Simulation summary

- In₂S₂Te in Immm: PET-OMat-S (machine-learned potential) lowest zone-center optical phonon frequency (negative if imaginary) -36.51 cm⁻¹
- BaScSiF in P4/nmm, +1.5% biaxial strain in the (100) plane: HSE06 (remark: doubtful: the k-points may have missed a band edge, or a crossing of bands) theoretical energy gap 1.36 eV
- YNbAl4 in F-43m: rSCAN cell volume per atom 17.8 Å³ per atom
- HfSnS₂Se₂ in Cm, -4.5% uniaxial strain along [001]: r2SCAN+D3(BJ)-ATM DOS within ~0.2 eV of EF 0.058 states/eV per atom, energy difference ΔE with respect to the unstrained lattice 15.94 meV/atom, uniaxial normal stress (compression negative) -4.601 GPa
- LiMnO2 in P2/c: PBEsol cell volume per atom 9.0 Å³ per atom [experiment: LiMnO2 (Pmmn): volume = 9.17 Å³/atom (diffraction)]
- SrRu₂O₆ (strontium ruthenium oxide) in P3̄1m: OFR2 ΔHf -1.56 eV/atom
- tetragonal scheelite lutetium niobate: MACE-MPA-0 (machine-learned potential) (remark: doubtful: the cell is unstable against strain in DFT) C11 271.7 GPa, C12 123.6 GPa, C13 72.14 GPa, C33 209.1 GPa, C44 35.02 GPa
- TiNb₅ intermetallic in Cmmm, at 2.5 GPa: HSE06 DOS within ~0.2 eV of EF 1.090 states/eV per atom
- SrCr₂C₂ (strontium chromium carbide) in I4/mmm, -1% biaxial strain in the (001) plane: HSE06 (remark: doubtful) cell volume per atom 14.6 Å³ per atom
- pyrite-type magnesium peroxide, -1.5% biaxial strain in the (001) plane: HISS lowest zone-center optical phonon frequency (negative if imaginary) 227.5 cm⁻¹
- Ti3MoAl2 in P-3m1: EAM (force field) C44 24.77 GPa, isotropic Poisson ratio (VRH) 0.365, longitudinal sound velocity vl (polycrystalline) 5.612 km s⁻¹, shear sound speed (polycrystalline) 2.587 km s⁻¹, Debye characteristic temperature from elastic data 333.0 K
- Sb₂SiO₅ in Cmc2₁: MACE-MPA-0+D3(BJ) (machine-learned potential) GH 39.04 GPa, Hill Young's modulus EH 99.84 GPa, ω_max(Γ) of the simulation cell 1014 cm⁻¹, isotropic Poisson ratio (VRH) 0.279, longitudinal sound velocity vl (polycrystalline) 4.882 km s⁻¹, shear sound speed (polycrystalline) 2.704 km s⁻¹
- TiSeTe in C2/m, on the lattice of HfSeTe: rVV10 (remark: without LO-TO splitting) ω_max(Γ) 240 cm⁻¹
- Sc₂BiSbO₈ in Immm: r2SCAN effective mass of electrons 0.32 m_0
- MgTiSe₃ (magnesium titanium selenide) in R3̄: MS-PBEl hole conductivity effective mass (directional harmonic mean) 0.365 m_0
- Pt3Sn in P63/mmc: r2SCAN ρ 17.88 g/cm³, mean nearest-neighbor separation 2.838 Å, lattice parameter a 5.713 Å, c 4.626 Å, mean bond length between the Pt site and its 12 nearest neighbours 2.848 Å
- Al2PSb in P3m1, +3% biaxial strain in the (0001) plane: PBEsol lowest zone-center optical phonon frequency (negative if imaginary) 66.57 cm⁻¹
- Cd₂MgHg₂ZnS₆ in Cm, -2% biaxial strain in the (001) plane: r2SCAN (remark: doubtful) mean clamped-ion dielectric constant 5.929, long-wavelength index of refraction (isotropic average) 2.435
- Cd₈Se₃Te₅ in P3m1: BLYP theoretical smallest valence-to-conduction band gap at the same k-point 0.173 eV
- ScPtPd₂ intermetallic in P4/mmm, at 15 GPa: rev-vdW-DF2 lowest zone-center optical phonon frequency (negative if imaginary) 146.1 cm⁻¹
- ScCo₂Sn intermetallic in Fm3̄m, +3% biaxial strain in the (001) plane: PET-OMat-S (machine-learned potential) lowest zone-center optical phonon frequency (negative if imaginary) 168.9 cm⁻¹
- Ta2O5 in Pmmn, +3% uniaxial strain along [010]: r2SCAN lattice parameter a 3.780 Å, b-axis length 13.39 Å, c 3.857 Å, ρ 7.516 g/cm³, longest O bond length in the first coordination shell 2.275 Å, strain averaged over the two transverse directions -0.974 % [experiment: unstrained Ta2O5 (orthorhombic): density = 8.02 g/cm³ (theoretical density)]
- TiSnO₄ (titanium tin oxide) in I4̄m2, +3% biaxial strain in the (001) plane: LDA theoretical energy gap 2.25 eV
- CaNi3Al2 in P6/mmm: PBEsol bulk modulus B0 116 GPa
- In₃NbO₄ (indium niobium oxide) in Imm2: MACE-MPA-0 (machine-learned potential) (remark: without LO-TO splitting) ω_max(Γ) 749 cm⁻¹
- Al₅P₂As₃ in I4̄m2: HSE06 theoretical energy gap 2.15 eV
- Zr₂SiGeO₈ in I4̄m2, -1% biaxial strain in the (110) plane: PBEsol lowest zone-center optical phonon frequency (negative if imaginary) 105.1 cm⁻¹, mean clamped-ion dielectric constant 4.334, long-wavelength index of refraction (isotropic average) 2.082
- Ge3Si2C in P3m1, +1% biaxial strain in the (10-10) plane: SCAN DOS within ~0.2 eV of EF 0.068 states/eV per atom
- RbKPdCl₄ (rubidium potassium palladium chloride) in Pmmm: HSE06 ρ 2.749 g/cm³, mean nearest-neighbor separation 2.608 Å, lattice parameter a 4.278 Å, b-axis length 7.129 Å, c 7.382 Å, average Cl nearest-neighbor distance 2.311 Å
- NbRhCoZn in I-4m2, at 20 GPa: PET-MAD-S 1.6 (machine-learned potential) (remark: without LO-TO splitting) ω_max(Γ) 266 cm⁻¹
- GeBi₄Te₇ in P3̄m1, -1% biaxial strain in the (0001) plane: rVV10 cell volume per atom 34.5 Å³ per atom
- BaNb2O6 in C2/m: GW (G0W0 from r2SCAN) theoretical smallest valence-to-conduction band gap at the same k-point 5.636 eV [experiment: BaNb2O6 (C2221): band gap = 3.84 eV (powder, diffuse reflectance)]